First-principles data

We ran r²SCAN on tetragonal CaPb$_4$S$_5$ (space group I4/m, no. 87) and found that its calculated width of the largest electronic gap close to E$_F$ is 1.447 eV and its calculated energy separation between the highest filled and lowest empty states is 1.447 eV.

We ran r²SCAN on the Li$_{Ta}$ defect in rhombohedral Ba$_2$BiTaO$_6$ (space group R$\bar{3}$, no. 148) (sublattice concentration 1/4) (remark: doubtful: the moment doesn't fit the electron count, so bands are partly filled on this k-mesh) and found that its calculated width of the largest electronic gap close to E$_F$ is 1.733 eV and its calculated energy separation between the highest filled and lowest empty states is 0.000 eV. As measured, Ba2BiTaO6 (R-3) has a band gap of 3.2 eV (film, 40 nm, optical absorption).

When the neutral Va$_{Sb}$ defect (site 2 of 4) in monoclinic InGa$_4$AlSb$_6$ (space group Cm, no. 8) (36-site supercell, all Δμ = 0 relative to the elemental phases) is calculated with GGA-PBEsol (remark: doubtful), the E$_{form}$ is 2.80 eV.

We ran BEEF-vdW on In substituting for Ge (site 3 of 3) in Sr2Pt3ZnGe4 (space group C222) (1 in 12) and found that its D(E) averaged from about 0.4 eV below to about 0.4 eV above E$_F$ is 0.422 states/eV per atom.

When the Li$_{Na}$ defect in monoclinic sodium aurate (NaAuO$_2$) (space group P2$_1$/m, no. 11) (sublattice concentration 1/8) is calculated with rev-vdW-DF2, the calculated width of the largest electronic gap close to E$_F$ is 1.078 eV and the calculated energy separation between the highest filled and lowest empty states is 1.078 eV.

When triclinic TaIrRhCo (space group P$\bar{1}$, no. 2) is calculated with optB86b-vdW, the calculated band-gap energy is 0.00 eV.

We ran rVV10 on the neutral Va$_{H}$ defect in portlandite (CaH$_2$O$_2$) (45-atom host supercell) and found that its M$_{tot}$ per cell is 1 Bohr magnetons and its largest local spin magnetic moment μ$_{spin}$ is 0.809 Bohr magnetons.

We ran r²SCAN+rVV10 on a sheet of 2H-WTe2 (space group P63/mmc) (1 layer) and found that its calculated band-gap energy is 1.16 eV. In the lab, WTe2 (Pmn21) shows a band gap of 0.07 eV (nanostructure, 1 layer, micro-focus laser ARPES at 30-40 K).

We ran r²SCAN on monoclinic Mn$_3$FeB$_2$C$_2$ (space group Pm, no. 6) and found that its heat of formation is -0.03 eV atom⁻¹.

We ran SCAN+rVV10 on the Ni$_{Mn}$ defect in triclinic MnBiAsO$_5$ (space group P$\bar{1}$, no. 2) (sublattice concentration 1/4) and found that its M$_{tot}$ per cell is 3 Bohr magnetons and its largest local spin magnetic moment μ$_{spin}$ is 4.522 Bohr magnetons.

When the (001) surface of MnSe2O5 (space group C2/c) (7.6 Å film) is calculated with LDA, the magnetic moment per atom is 0.62 Bohr magnetons per atom.

We ran HSE on a (0001) slab of Ru$_2$Co$_5$ (~14 Å slab cut parallel to {111} of the cubic parent structure, with Fe occupying the outermost Ru sites) and found that its D(E) averaged from about 0.2 eV below to about 0.2 eV above E$_F$ is 0.389 states/eV per atom, its spin polarisation in the vicinity of the Fermi level is -43.12 % and its largest local spin magnetic moment μ$_{spin}$ is 3.246 Bohr magnetons.